DFT results

Q: What does PBE+U give for V2DyK3O8 in P-3m1, No. 164?
A: The lattice constant a is 6.013 Å and the lattice constant c is 7.688 Å.
In experiments on V2DyK3O8 (P-3m1), a = 5.902, c = 7.605 Å (293 K, diffraction).

Task: estimate the DFT (PBE) result for a sheet of NbS2.
Answer: lattice constant a 3.343 Å, mean distance to the nearest neighbour 2.482 Å, height between the outermost atoms 3.122 Å, shortest distance from S to its first shell of neighbours 2.482 Å and longest distance from S to its first shell of neighbours 2.482 Å

Q: What does r2SCAN meta-GGA give for HgRb2F4 in I4/mmm, No. 139?
A: The lattice constant a is 4.589 Å, the lattice constant c is 13.76 Å, the density is 5.128 g/cm³, the mean distance to the nearest neighbour is 2.391 Å, the shortest distance from Hg to its first shell of neighbours is 2.255 Å and the longest distance from Hg to its first shell of neighbours is 2.294 Å.
As measured, it has a = 4.556 Å (single crystal, single-crystal diffraction).

Q: What does r2SCAN meta-GGA give for Mg2TiSiO6 in R3?
A: The lattice constant a is 4.915 Å, the lattice constant c is 13.55 Å, the density is 3.876 g/cm³, the mean distance to the nearest neighbour is 1.854 Å, the shortest distance from Mg to its first shell of neighbours is 2.017 Å and the longest distance from Mg to its first shell of neighbours is 2.161 Å.

Q: What does r2SCAN meta-GGA give for PbHfSr2O6 in Fm-3m, No. 225 (pressurized to 4.5 GPa)?
A: The lattice constant a is 8.255 Å, the density is 7.755 g/cm³, the mean distance to the nearest neighbour is 2.211 Å, the shortest distance from O to its first shell of neighbours is 2.024 Å, the longest distance from O to its first shell of neighbours is 2.104 Å and the change in volume is -2.688 %.

Task: estimate the PBE+U result for Sn4Cr3PbO12 in Im-3, No. 204.
Answer: lattice constant a 7.906 Å

Task: estimate the DFT (PBEsol) result for Co6WTa in P-6m2, No. 187.
Answer: lattice constant a 5.064 Å, lattice constant c 4.065 Å, density 13.21 g/cm³, mean distance to the nearest neighbour 2.451 Å, shortest distance from Ta to its first shell of neighbours 2.533 Å and longest distance from Ta to its first shell of neighbours 2.549 Å

Q: What does DFT (PBEsol) give for ordered Mg0.5Zn0.5O in Cm, No. 8?
A: The lattice constant a is 11.71 Å, the lattice constant b is 3.270 Å, the lattice constant c is 5.613 Å, the density is 4.262 g/cm³, the mean distance to the nearest neighbour is 1.968 Å and the β of the conventional cell is 118.1 °.

Q: What does DFT (PBE) give for Co4AlSiO8 in F-43m (+2.4% uniaxial strain along [111])?
A: The lattice constant a is 8.240 Å, the density is 4.975 g/cm³, the mean distance to the nearest neighbour is 1.814 Å, the shortest distance from O to its first shell of neighbours is 1.679 Å, the longest distance from O to its first shell of neighbours is 1.790 Å and the mean transverse strain is -0.766 %.

Task: estimate the DFT (PBEsol) result for In3PAs2 in I-4m2.
Answer: lattice constant a 4.262 Å, lattice constant c 18.02 Å, density 5.329 g/cm³, mean distance to the nearest neighbour 2.597 Å, shortest distance from As to its first shell of neighbours 2.627 Å and longest distance from As to its first shell of neighbours 2.627 Å

Task: estimate the r2SCAN meta-GGA result for rock-salt CaO.
Answer: lattice constant a 4.809 Å, density 3.349 g/cm³ and mean distance to the nearest neighbour 2.405 Å
Measurements on it find a = 4.811 Å and a density of 3.32 g/cm³ (293 K, approximate).

Q: What does DFT (PBEsol) give for SnTiBa2O6 in Fm-3m, No. 225?
A: The lattice constant a is 8.094 Å, the density is 6.729 g/cm³, the mean distance to the nearest neighbour is 2.160 Å, the shortest distance from Ti to its first shell of neighbours is 1.971 Å and the longest distance from Ti to its first shell of neighbours is 1.971 Å.

Q: What does DFT (PBEsol) give for MnMg4O5 in I4/mmm, No. 139 (-1% (001) biaxial strain)?
A: The lattice constant a is 2.965 Å, the lattice constant c is 21.56 Å, the density is 4.068 g/cm³, the mean distance to the nearest neighbour is 2.096 Å, the shortest distance from Mn to its first shell of neighbours is 2.096 Å and the longest distance from Mn to its first shell of neighbours is 2.233 Å.

Q: What does DFT (PBEsol) give for Cu in Fm-3m, No. 225?
A: The lattice constant a is 3.567 Å, the density is 9.303 g/cm³, the mean distance to the nearest neighbour is 2.522 Å, the shortest distance from Cu to its first shell of neighbours is 2.522 Å and the longest distance from Cu to its first shell of neighbours is 2.522 Å.
As measured, it has a = 3.615 Å (face-centered cubic, 300 K) and a density of 8960 kg/m³ (at STP).

Q: What does PBE+U give for Co4MnLi5O10 in C2/m, No. 12?
A: The lattice constant a is 12.48 Å, the lattice constant b is 2.875 Å, the lattice constant c is 9.538 Å and the β of the conventional cell is 100.2 °.

Task: estimate the DFT (PBEsol) result for Bi3Sb5 in R3m, No. 160.
Answer: lattice constant a 8.817 Å, lattice constant c 11.34 Å, density 8.062 g/cm³, mean distance to the nearest neighbour 2.961 Å, shortest distance from Sb to its first shell of neighbours 2.927 Å and longest distance from Sb to its first shell of neighbours 3.435 Å

Q: What does DFT (PBE) give for AlGaInN3 in Cm, No. 8?
A: The lattice constant a is 12.23 Å, the lattice constant b is 3.294 Å, the lattice constant c is 7.855 Å, the density is 5.514 g/cm³, the mean distance to the nearest neighbour is 1.958 Å and the β of the conventional cell is 105.1 °.

Q: What does DFT (PBEsol) give for Al5Cu3Ag2 in C2/m, No. 12?
A: The lattice constant a is 12.12 Å, the lattice constant b is 4.128 Å, the lattice constant c is 7.230 Å, the density is 6.008 g/cm³, the mean distance to the nearest neighbour is 2.490 Å and the β of the conventional cell is 124.2 °.

Task: estimate the DFT (PBEsol) result for ordered PbS0.5Se0.5 in R-3m, No. 166 (pressurized to 2 GPa).
Answer: lattice constant a 4.196 Å, lattice constant c 20.54 Å, density 8.359 g/cm³, mean distance to the nearest neighbour 2.947 Å, shortest distance from Se to its first shell of neighbours 3.006 Å and longest distance from Se to its first shell of neighbours 3.006 Å

Q: What does r2SCAN meta-GGA give for ScNaTe2 in I4/mcm, No. 140 (pressurized to 1 GPa)?
A: The lattice constant a is 8.126 Å, the lattice constant c is 7.386 Å, the density is 4.401 g/cm³, the mean distance to the nearest neighbour is 2.978 Å and the mean distance from the Sc site to its 4 nearest neighbours is 2.804 Å.

Task: estimate the DFT (PBEsol) result for Ti2Si3C5 in P3m1.
Answer: lattice constant a 3.168 Å, lattice constant c 13.02 Å, density 3.523 g/cm³, mean distance to the nearest neighbour 1.919 Å, shortest distance from Si to its first shell of neighbours 1.862 Å and longest distance from Si to its first shell of neighbours 1.927 Å

Q: What does DFT (PBEsol) give for VNb2N3 in P-3m1, No. 164 (pressurized to 3 GPa)?
A: The lattice constant a is 3.017 Å, the lattice constant c is 7.420 Å, the density is 7.916 g/cm³, the mean distance to the nearest neighbour is 2.120 Å, the shortest distance from V to its first shell of neighbours is 2.068 Å and the longest distance from V to its first shell of neighbours is 2.068 Å.

Task: estimate the DFT (PBEsol) result for Sn2Co3Mn3 in P4mm, No. 99 (remark: not the ground state).
Answer: lattice constant a 3.823 Å, lattice constant c 7.187 Å, density 9.153 g/cm³ and mean distance to the nearest neighbour 2.580 Å

Q: What does r2SCAN meta-GGA give for Mg2Cd2S3Te in Pmmm, No. 47 (pressurized to 2 GPa)?
A: The lattice constant a is 3.869 Å, the lattice constant b is 5.520 Å, the lattice constant c is 7.776 Å, the density is 4.972 g/cm³, the mean distance to the nearest neighbour is 2.681 Å and the shortest distance from Cd to its first shell of neighbours is 2.619 Å.

Task: estimate the DFT (PBE) result for WO3 in Cmcm, No. 63 (+1.6% (010) biaxial strain).
Answer: lattice constant a 5.601 Å, lattice constant b 5.455 Å, lattice constant c 7.658 Å, density 6.580 g/cm³, mean distance to the nearest neighbour 1.834 Å and shortest distance from O to its first shell of neighbours 1.801 Å
In the lab, unstrained WO3 (P21/c) shows a density of 7.16 g/cm³ (crystalline, approximate).

Q: What does PBE+U give for GdIr4Sn12 in Im-3?
A: The lattice constant a is 9.484 Å.

Q: What does DFT (PBEsol) give for NiAs-type CrSb in P63/mmc?
A: The lattice constant a is 3.957 Å, the density is 7.357 g/cm³ and the mean distance to the nearest neighbour is 2.704 Å.
Experiment gives CrSb (P63/mmc) a = 4.14 Å (β hP4) and a density of 7.11 g/cm³ (hexagonal, 298 K).

Q: What does DFT (PBEsol) give for ordered Ta0.2Nb0.8C in C2/m, No. 12?
A: The lattice constant a is 10.43 Å, the lattice constant b is 3.143 Å, the lattice constant c is 7.706 Å, the density is 9.251 g/cm³, the mean distance to the nearest neighbour is 2.212 Å and the β of the conventional cell is 119.5 °.

Task: estimate the PBE+D3(BJ) result for nevskite (BiSe) (+1.5% (0001) biaxial strain).
Answer: lattice constant a 4.280 Å, lattice constant c 22.21 Å, density 8.140 g/cm³, mean distance to the nearest neighbour 2.945 Å, shortest distance from Se to its first shell of neighbours 2.882 Å and longest distance from Se to its first shell of neighbours 3.100 Å
Experiment gives unstrained BiSe (P-3m1) a = 5.99 Å (298 K). Experiment gives unstrained BiSe (hexagonal, P-3m1) a density of 8.4 g/cm³.

Q: What does DFT (PBE) give for CrTi6C4Al in P-6m2, No. 187?
A: The lattice constant a is 3.059 Å, the lattice constant c is 18.52 Å, the density is 4.583 g/cm³, the mean distance to the nearest neighbour is 2.227 Å, the shortest distance from Cr to its first shell of neighbours is 2.801 Å and the longest distance from Cr to its first shell of neighbours is 3.059 Å.

Q: What does DFT (PBEsol) give for MoNb3O6 in R3, No. 146?
A: The lattice constant a is 4.851 Å, the lattice constant c is 16.33 Å, the density is 7.043 g/cm³ and the mean distance to the nearest neighbour is 2.082 Å.

Task: estimate the DFT (PBEsol) result for Ni2Na2CS in P4mm, No. 99 (-1% (001) biaxial strain).
Answer: lattice constant a 3.518 Å, lattice constant c 8.225 Å, density 3.384 g/cm³, mean distance to the nearest neighbour 2.284 Å, shortest distance from S to its first shell of neighbours 2.328 Å and longest distance from S to its first shell of neighbours 2.328 Å